{"compound": "Hg₂MgZn₃S₆", "space_group": "Pm, #6", "method": "GLLB-SC", "mean electron mass [electron masses]": 0.17}
{"compound": "HgSe", "space_group": "P3₂21, #154", "measured": "HgSe (zinc blende, F-43m): hole mass 0.78 m_e", "method": "TASK", "hole mass (harmonic mean over directions) [m_e]": 1.461}
{"compound": "SnO₂", "space_group": "P2₁, #4", "measured": "SnO2 (P42/mnm): volume 11.92 Å³/atom (diffraction)", "method": "SevenNet-0 (machine-learned potential)", "volume [Å³ per atom]": 22.2}
{"compound": "HfTiSi₂C₄", "space_group": "P3m1, #156", "method": "GGA-PBEsol", "volume [Å³ per atom]": 12.3}
{"compound": "In₂Al₂NAs₃", "space_group": "Pmm2, #25", "system": "+1% uniaxial strain along [001]", "method": "GGA-PBEsol", "density of states within about 0.2 eV of the Fermi level [states/eV per atom]": 0.036, "energy relative to the unstrained cell [meV/atom]": 0.352, "uniaxial stress, positive in tension [GPa]": 0.531}
{"compound": "Li2GeTe3", "space_group": "P1", "method": "HSE", "mean electron mass [electron masses]": 0.51}
{"compound": "Hf₂GeSiO₈", "space_group": "P2/m, #10", "method": "MACE-MPA-0 (machine-learned potential)", "lowest optical phonon at the zone centre (negative if imaginary) [cm⁻¹]": 98.78}
{"compound": "FeCo3Al2", "space_group": "P4/mmm", "method": "r²SCAN", "net moment [μB per atom]": 0.86}
{"compound": "K₃NiO₂", "space_group": "P4₂/mnm, #136", "system": "-3% biaxial strain in the (110) plane", "method": "MGGAC", "net moment [μB per atom]": 0.17}
{"compound": "Co₆NiTa₂V₂", "space_group": "P3m1, #156", "system": "-4.5% biaxial strain in the (0001) plane", "method": "GGA-PBEsol", "density of states within about 0.4 eV of the Fermi level [states/eV per atom]": 0.809, "energy relative to the unstrained cell [meV/atom]": 78.17, "mean in-plane stress, positive in tension [GPa]": -23.82}
{"compound": "Sn₂Pb₃Si₃", "space_group": "Amm2, #38", "system": "+0.75% biaxial strain in the (001) plane", "method": "GGA-PBEsol", "energy relative to the unstrained cell [meV/atom]": 0.678, "mean in-plane stress, positive in tension [GPa]": 0.461}
{"compound": "CsRbHgTe", "space_group": "P4₂22, #93", "method": "HSE", "computed band gap [eV]": 2.52}
{"compound": "B5PAs3Sb", "space_group": "R3m", "system": "+1% biaxial strain in the (10-10) plane", "method": "GGA-PBEsol", "remark": "doubtful: the gap is so narrow that the bands may be inverted", "hole mass (harmonic mean over directions) [m_e]": 0.294}
{"compound": "AlAsSiS", "space_group": "P3m1, #156", "system": "-0.5% biaxial strain in the (0001) plane", "method": "r²SCAN+D3(BJ)", "hole mass (harmonic mean over directions) [m_e]": 0.505, "median energy of the optical transitions [eV]": 5.203, "energy relative to the unstrained cell [meV/atom]": 0.586, "mean in-plane stress, positive in tension [GPa]": -0.817}
{"compound": "Fe₂Co₉Pd", "space_group": "P3m1, #156", "method": "MACE-MPA-0 (machine-learned potential)", "elastic constant C44 [GPa]": 53.62, "Poisson's ratio (Hill average)": 0.322, "longitudinal speed of sound in a polycrystal [km/s]": 5.444, "transverse speed of sound in a polycrystal [km/s]": 2.791, "elastic Debye temperature [K]": 410.3}
{"compound": "C₁₀H₆S₂", "space_group": "P1̄, #2", "measured": "volume 11.80 Å³/atom (298 K, diffraction)", "method": "HSE06+D3", "volume [Å³ per atom]": 11.6}